crystal	space group	case	theory	remark	result	experimental value
FeMnSi4W2	No. 25	1 + 1 superlattice	r2SCAN+rVV10	-	net magnetic moment 0.44 μB per atom	-
NbSe2	-	sheet, two layers, turned 180°, Se over Nb	r2SCAN	-	calculated band gap 0.00 eV	-
NiPdPt2Si4	No. 6	2 + 2 superlattice	PBEsol	doubtful: differences from other cells or methods may come from unequal k-meshes, smearings or other settings	density of states within about 0.4 eV of the Fermi level 0.279 states/eV per atom	-
otavite (CdCO3)	R-3c	-	PBEsol	-	formation energy -1.41 eV per atom	formation enthalpy = -754 kJ/mol (trigonal)
2H-copper gallium oxide	No. 194	-	PBEsol	-	volume 10.9 Å³ per atom	CuGaO2 (R-3m): volume = 11.32 Å³/atom (diffraction)
Co2FeNi2Ru	No. 6	1 + 1 superlattice	PBE	-	net magnetic moment 1.14 μB per atom	-
Hf3Ta3Ti2	Pmmm	1 + 1 superlattice	RPBE	-	density of states within about 0.4 eV of the Fermi level 1.686 states/eV per atom; spin polarisation near the Fermi level 2.78 %; largest spin moment on one atom 0.551 μB	-
In3AlPNSb2	Pmm2	1 + 1 superlattice	revTPSS	-	density of states within about 0.4 eV of the Fermi level 0.280 states/eV per atom	-